GdNaS2 (R-3m): calculated and measured properties

Lattice constant a. Experiment gives 4.014 Å (X-ray diffraction) and 4.019 Å (diffraction). Calculations give 3.981 Å with GGA-PBEsol and 3.944 Å with LDA.

Lattice constant c. Measurements give 19.919 Å (293 K, diffraction), 19.878 Å (304 K, diffraction) and 19.87 Å (α-NaFeO2 type, X-ray diffraction). Calculations give 19.32 Å with LDA and 19.71 Å with GGA-PBEsol.

Net moment. In the lab it is 1.8 μB (saturation moment per atom, powder, 0.5 K, SQUID magnetometry). Calculations give 0 μB/atom with GGA-PBE, 1.75 μB/atom with MS1, 1.75 μB/atom with LDA, 0 μB/atom with r²SCAN, 1.739 μB/atom with PBEsol+U+SOC, 1.75 μB/atom with revPBE0, 0 μB/atom with GGA-PBEsol, 0 μB/atom with HSE and 0 μB/atom with r2SCAN+rVV10.

Curie-Weiss temperature. Measurements give -1.9 K (from the magnetic susceptibility, on a powder). Calculations give -11 K with r²SCAN.

Volume. Measurements give 23.27 Å³/atom (diffraction), 23.11 Å³/atom (304 K, diffraction) and 23.16 Å³/atom (293 K, diffraction). Calculations give 23.6 Å³/atom with MACE-MPA-0 (machine-learned potential), 21.68 Å³/atom with LDA, 23.38 Å³/atom with HSE, 23.18 Å³/atom with r²SCAN, 22.55 Å³/atom with GGA-PBEsol, 23.53 Å³/atom with GGA-PBE, 22.8 Å³/atom with r2SCAN+rVV10 and 23.53 Å³/atom with PET-OMat-S (machine-learned potential).